[DFT-PBEsol] SrPdZn3 (I4mm, No. 107): bulk resistivity × MFP, basal plane = 10.51 10⁻¹⁶ Ω m², out-of-plane (c-axis) ρλ product = 18.62 10⁻¹⁶ Ω m², Hill-averaged Poisson ratio = 0.389, speed of sound (longitudinal, polycrystalline) = 3.600 km/s, transverse sound velocity vt of the polycrystalline aggregate = 1.536 km/s, Debye temperature derived from elastic moduli = 191.9 K
[r²SCAN+D3(BJ)] HfS3 (P21/m, No. 11): mean atomic volume = 20.4 A^3/atom
[PET-MAD-S 1.6 (machine-learned potential)] AgInTe2 (R3m, No. 160): Hill shear modulus = 9.71 GPa, Young's modulus E in the Hill approximation = 26.79 GPa, total-energy difference E − E_I-42d = 56.56 meV/atom, Hill-averaged Poisson ratio = 0.379, speed of sound (longitudinal, polycrystalline) = 2.930 km/s, transverse sound velocity vt of the polycrystalline aggregate = 1.293 km/s; vs experimental value: AgInTe2 (I-42d): longitudinal speed of sound = 3.12 km/s (at room temperature, by ultrasonic pulse-echo, on a polycrystal), transverse speed of sound = 1.5 km/s (at room temperature, by ultrasonic pulse-echo, on a polycrystal)
[DFT-PBEsol] Nb2CN (P63/mmc, No. 194): ab-plane electron-phonon resistivity at 300 K = 26.99 micro-ohm cm, c-axis resistivity due to electron-phonon scattering at 300 K = 17.22 micro-ohm cm, dimensionless electron–phonon coupling λel-ph = 0.715, 300 K electron mean free path = 4.270 nm
[DFT-PBEsol] Ga2SSe2 (I41md, No. 109): electron effective mass = 0.20 m_0
[DFT-PBEsol] Rb2ThPbS4 (P2/m, No. 10): orientationally averaged electronic relative permittivity εr,∞ = 5.606, long-wavelength refractive index n∞ averaged over polarisation directions = 2.368
[AM05] Hf2Pd3Ag (P4mm, No. 99): mean atomic volume = 16.7 A^3/atom
[GLLB-SC] Cs2PbGeBr6 (R-3, No. 148), P = 3 GPa: calculated Eg = 1.66 eV
[vdW-DF3-opt2] CdMg4S4Se (R3m, No. 160): calculated smallest direct gap = 1.562 eV
[HISS] VPd2Pt (P4/mmm, No. 123) (remark: without LO-TO splitting): highest-frequency Γ mode without LO–TO splitting = 215 1/cm
[DFT-PBEsol] Mg2Si (Fm-3m), +2% uniaxial strain along [111], other dimensions held (remark: doubtful: the gap is so narrow that the bands may be crossed or inverted): calculated Eg = 0.07 eV; vs experimental value: unstrained Mg2Si (antifluorite, Fm-3m): band gap = 0.77 eV (0 K, indirect)
[DFT-r2SCAN] Ba3Sc2ZrS5O4 (P1, No. 1): electron effective mass = 2.53 m_0